Calculated properties

compound & symmetry & method & remark & result & experiment \\
\hline
Mg$_{2}$GeZnO$_{4}$ & Pmm2, No. 25 & r²SCAN+rVV10 & - & computed bandgap 1.73 eV & - \\
Li$_{2}$AuAs & Cmcm, No. 63 & r2SCAN & - & minimum optical phonon frequency ω$_{min}$ at the Γ point (imaginary modes negative) -29.01 cm-1 & - \\
Rb2SeCl6 & Fm-3m & HSE06 & - & computed smallest direct gap 3.614 eV & - \\
Ti$_{3}$WAl$_{2}$ & P$\bar{3}$m1, No. 164 & PET-MAD-S 1.6 (machine-learned potential) & without LO-TO splitting & highest-frequency Γ mode without LO–TO splitting 374 cm-1 & - \\
ordered Ga$_{2}$Te$_{1.5}$Se$_{1.5}$ & P1, No. 1 & PET-OMat-S (machine-learned potential) & - & volume 30.0 Å3/atom & - \\
YAlF$_{6}$ & Fm$\bar{3}$m, No. 225 & r2SCAN & - & volume 15.7 Å3/atom & - \\
BaInAlTe$_{4}$ & P4/nbm, No. 125 & PET-MAD-S 1.6 (machine-learned potential) & - & C44 12.24 GPa; Poisson's ratio (Hill) 0.266; polycrystalline longitudinal sound velocity 2.786 km/s; polycrystalline transverse sound velocity 1.573 km/s; Debye characteristic temperature from elastic data 155.0 K & - \\
MgGa$_{2}$Te$_{4}$ & I$\bar{4}$, No. 82 & PBEsol & - & ε(0) 12.0 & - \\
MgY2O4 & Imma & PBEsol & - & electron band mass 0.41 m_e & - \\
rhombohedral graphite (C) & R-3m & GFN1-xTB (tight binding) & - & volume 8.6 Å3/atom & volume 8.74 Å³/atom (diffraction) \\
BaSr$_{3}$SSe$_{3}$ & Pmmm, No. 47 & rMS-RPBEl & - & ΔH$_{f}$ -2.09 eV per atom & - \\
In2Al3P4Sb & R3m & HSE06 & - & ΔH$_{f}$ -0.43 eV per atom & - \\
PtAuAl2 & Fm-3m & PET-OMAD-S (machine-learned potential) & - & incompressibility 158 GPa & - \\
Fe$_{2}$CoPt$_{3}$ & P2/m, No. 10 & PET-OMat-S (machine-learned potential) & - & volume 13.8 Å3/atom & - \\
EuGe2-type BaSi$_{2}$ & - & rMS-RPBEl & - & density of states N(E) averaged over approximately E$_{F}$ ± 0.2 eV 0.271 states/eV per atom; average v$_{F}$ 5.627 10⁵ m/s & - \\
IrO$_{2}$ & P4$_{2}$/mnm, No. 136 & LAK & - & volume 11.0 Å3/atom & volume 10.68 Å³/atom (diffraction) \\